First-principles data

Formula	Space group	System	measured	Method	Result
NaCl-type copper monochloride	-	-	CuCl (phase not stated): density 4.14 g/cm³ (cubic crystals)	PBEsol	density 5.246 g/cm³; mean distance to the nearest neighbour 2.502 Å; lattice constant a 5.005 Å; shortest distance from Cu to another atom 2.502 Å
AlSn	P-6m2	-1.5% uniaxial strain along [0001]	-	r2SCAN	volume 24.5 Å³/atom
InGaAl2P4	P-4m2, no. 115	-	-	WC	computed smallest direct gap 1.534 eV
WMo2Si6	C222, no. 21	(001) plane strained biaxially by -4.5%, remaining dimensions unchanged	-	LAK	computed smallest direct gap 0.842 eV
InScO3	R-3c, no. 167	-	-	PBEsol	mean electron effective mass 0.34 m_e
InGa2Al2Sb5	Imm2, no. 44	biaxially strained by -2% in the (100) plane	-	PBE+D3(BJ)	volume 29.7 Å³/atom
α-trisilicon tetranitride	P31c, no. 159	(0001) plane strained biaxially by -2.25%, remaining dimensions unchanged	unstrained Si3N4 (P31c): optical gap 5.6 eV (powder, diffuse reflectance edge)	HSE06@PBE	computed smallest direct gap 6.506 eV
RuPtInSb	Cm, no. 8	-	-	PBE	volume 19.7 Å³/atom